First-principles data

Compound, Symmetry, System, Method, Remark, Result, experimental value
monoclinic Li3AgZn(301), P21/m, -, r2SCAN, -, surface energy per unit area 0.70 J m-2, -
cubic Rb2NaInBr6, Fm-3m, -, r2SCAN+rVV10, -, average volume per atom 32.9 Å³/atom, -
LaGeBO5 stillwellite(10-10), P31, -, r2SCAN, -, Ead of NH3 on a metal(loid) cation -1.06 eV, -
orthorhombic FeUO4, Pca21, -, r2SCAN+U, -, density 7.76 g cm⁻³; E_compound − E_competing phases 114 meV atom⁻¹, -
rhombohedral Ba24Sr7PbO32, R3m, -, r2SCAN, -, net magnetic moment μ 0.00 μ_B/atom, -
α-Ga4GeO8, C2/m, (010) surface, r2SCAN+rVV10, -, depth of the valence band maximum below the vacuum level in semilocal DFT 7.34 eV; depth of the conduction band minimum below the vacuum level in semilocal DFT 4.24 eV, -
Ag24Mg7VF48, P-1, -, r2SCAN, the magnetic order is undecided, net magnetic moment μ 0.06 μ_B/atom, -
hexagonal ZnHf3N2, P63/mmc, neutral nitrogen vacancy defect, r2SCAN, -, total magnetic moment change ΔM upon vacancy formation 0.00 Bohr magnetons, -
8H-SiC, P63mc, iron substitutional on silicon, "r2SCAN, against HSE06's band edges", -, donor transition level below the conduction band minimum 1.70 eV; acceptor ionization energy ΔEA from the valence band edge 1.51 eV; ionisation energy of the defect's deepest level with respect to the closer band edge 1.15 eV, -
CdSe2O5, C2/c, -, r2SCAN+rVV10, -, average volume per atom 14.7 Å³/atom, "volume = 14.89 Å³/atom (298 K, diffraction)"
monoclinic GeC6P2H18Cl4(111), P21/c, -, r2SCAN+rVV10, -, surface energy per unit area 0.16 J m-2, -
tetragonal NdRh2GeSi(001), P4/mmm, slab: large, RPBE, -, energy of hydrogen adsorption with the revised Perdew–Burke–Ernzerhof (RPBE) functional -0.14 eV; RPBE-calculated adsorption energy E_ads for CO -0.878 eV; H adsorption energy minus CO adsorption energy (RPBE) 0.73 eV, -
tetragonal LaPd2GeSb, P4/nmm, -, r2SCAN+rVV10, -, elongation of the equilibrium crystal habit 1.01; particle flatness (Wulff model) 1; surface area fraction of the dominant form on the equilibrium crystal shape 31 %; area-weighted mean surface energy from the Wulff construction 1.26 J m-2; E_f of a 5 nm nanoparticle -0.761 eV/atom; sphericity (Wulff construction) 0.96, -
orthorhombic YSc3O6, Ibca, -, HSE06, -, calculated energy gap 5.77 eV, -
triclinic Sr3HfSn12O16, P1, -, HSE06, -, calculated energy gap 0.47 eV, -
tetragonal Pr2MoC2, P42/mnm, -, r2SCAN, -, G 65 GPa; E-modulus 166 GPa, -
tetragonal ordered AlAs0.5P0.5, P-4m2, chlorine at an interstitial site, "r2SCAN, against HSE06's band edges", -, donor transition level below the conduction band minimum 0.79 eV; acceptor ionization energy ΔEA from the valence band edge 1.13 eV; ionisation energy of the defect's deepest level with respect to the closer band edge 0.79 eV, -
triclinic MnZr15O32, P1, -, PBE0, -, calculated energy gap 3.74 eV, -
InZr3N2, P63/mmc, (10-10) surface, r2SCAN, -, r2SCAN-calculated energy of nondissociative adsorption of NH3 -0.96 eV, -
monoclinic Ba4ZnO, C2/m, -, r2SCAN, -, average volume per atom 41.3 Å³/atom, -
rhombohedral ZnInGaO4, R3m, mercury substitutional on gallium, "the study of a defect (r2SCAN, along one configuration coordinate)", -, FWHM of the defect emission band at 300 K 0.50 eV; Huang-Rhys factor of the defect 11.2, -
orthorhombic Dy4RuTe, Pnma, -, r2SCAN, -, density 9.34 g cm⁻³; E_compound − E_competing phases 10 meV atom⁻¹; DOS at EF 0.70 per eV per atom, -
rhombohedral PbSnTe2, R-3m, manganese at an interstitial site, "the study of a defect (r2SCAN+rVV10, against HSE06's band edges)", -, "ΔEf of the interstitial (EF at mid-gap, μ of the pure element) 0.44 eV", -
tetragonal Co2ZnSi(102), P4/mmm, -, RPBE, "on (102), O next to Co and Zn, H to Co", "E_ads(dissociated H2O, adjacent fragments, RPBE) -0.48 eV", -